{"formula": "RbK5As2", "sg": "P3m1, No. 156", "xc": "MACE-MPA-0 (machine-learned potential)", "volume [A^3/atom]": 38.7}
{"formula": "Al2PSb", "sg": "I-42d, No. 122", "case": "under uniaxial strain of -1.6% in the [100] direction", "xc": "r²SCAN", "volume [A^3/atom]": 24.4}
{"formula": "MgS", "sg": "P63mc, No. 186", "measured": "MgS (Fm-3m): volume = 17.61 Å³/atom (diffraction)", "xc": "GGA-PBEsol", "volume [A^3/atom]": 22.5}
{"formula": "LiNbS3", "sg": "R-3, No. 148", "xc": "GGA-PBEsol", "volume [A^3/atom]": 18.9}
{"formula": "HfZrTaO6", "sg": "Cmcm, No. 63", "xc": "SevenNet-0 (machine-learned potential)", "volume [A^3/atom]": 10.9}
{"formula": "NbO2", "sg": "I41/amd, No. 141", "measured": "NbO2 (I41/a): volume = 11.72 Å³/atom (diffraction)", "xc": "HSE", "volume [A^3/atom]": 11.6}
{"formula": "Y2Zn2Cd", "sg": "P4/mbm, No. 127", "xc": "r²SCAN+rVV10", "volume [A^3/atom]": 22.3}
{"formula": "chalcopyrite AgGaS2", "sg": "I-42d", "case": "-1.6% biaxial strain in the (100) plane", "measured": "unstrained AgGaS2 (I-42d): volume = 21.30 Å³/atom (diffraction)", "xc": "MACE-MPA-0+D3(BJ) (machine-learned potential)", "volume [A^3/atom]": 21.1}
{"formula": "Ag2AlGaSe4", "sg": "I-4", "case": "+1.6% biaxial strain in the (001) plane", "xc": "r²SCAN", "volume [A^3/atom]": 24.9}
{"formula": "LiFeI4", "sg": "P2/m", "xc": "rev-vdW-DF2", "volume [A^3/atom]": 30.8}
{"formula": "hexagonal Al4SiC4", "case": "under uniaxial strain of +2% in the [0001] direction", "measured": "unstrained Al4SiC4 (P63mc): volume = 11.20 Å³/atom (298 K, diffraction)", "xc": "SevenNet-l3i5 (machine-learned potential)", "volume [A^3/atom]": 11.6}
{"formula": "In3Ga4P4As3", "sg": "R3m, No. 160", "case": "-1.5% equibiaxial strain in (0001)", "xc": "HSE", "volume [A^3/atom]": 23.3}
{"formula": "La4NiO8", "sg": "Cmmm, No. 65", "xc": "HSE", "volume [A^3/atom]": 13.7}
{"formula": "Ca2GeS4", "sg": "P21/m, No. 11", "case": "under uniaxial strain of +1.2% in the [001] direction", "xc": "PET-MAD-S 1.6 (machine-learned potential)", "volume [A^3/atom]": 23.2}
{"formula": "Nb4Ru5Al", "sg": "P4/mmm, No. 123", "xc": "GGA-PBEsol", "volume [A^3/atom]": 15.0}
{"formula": "Zr3PtNiCuAl3", "sg": "P-6, No. 174", "xc": "GGA-PBEsol", "volume [A^3/atom]": 16.4}
{"formula": "thoreaulite (Ta2SnO6)", "case": "-3% equibiaxial strain in (010)", "measured": "unstrained Ta2SnO6 (Cc): volume = 12.85 Å³/atom (diffraction)", "xc": "PET-OMAD-S (machine-learned potential)", "volume [A^3/atom]": 12.4}
{"formula": "Tl2RhF6", "sg": "Fm-3m, No. 225", "case": "under uniaxial strain of -1% in the [110] direction", "xc": "PET-OMat-S (machine-learned potential)", "volume [A^3/atom]": 18.5}
{"formula": "In5SnSb2AsTe", "sg": "P1, No. 1", "case": "+2% equibiaxial strain in (001)", "xc": "r²SCAN", "volume [A^3/atom]": 35.1}
{"formula": "Ba3SnO4", "sg": "Pmm2, No. 25", "xc": "SevenNet-0 (machine-learned potential)", "remark": "doubtful: it relaxed to a cell whose proportions differ from the given one's by over 8%", "volume [A^3/atom]": 20.5}
{"formula": "Ta6FeAlGa", "sg": "P-6", "case": "+0.5% uniaxial strain along [0001]", "xc": "GGA-PBEsol", "volume [A^3/atom]": 16.4}
{"formula": "TaSnSe2", "sg": "P63/mmc", "xc": "r²SCAN", "volume [A^3/atom]": 23.6}
{"formula": "InGa4PAs4", "sg": "R3m, No. 160", "case": "under 4 GPa", "xc": "GGA-PBEsol", "volume [A^3/atom]": 22.0}
{"formula": "Ni3Au4", "sg": "I4/mmm, No. 139", "case": "AFM, alternating (100) planes", "xc": "GGA-PBEsol", "volume [A^3/atom]": 14.1}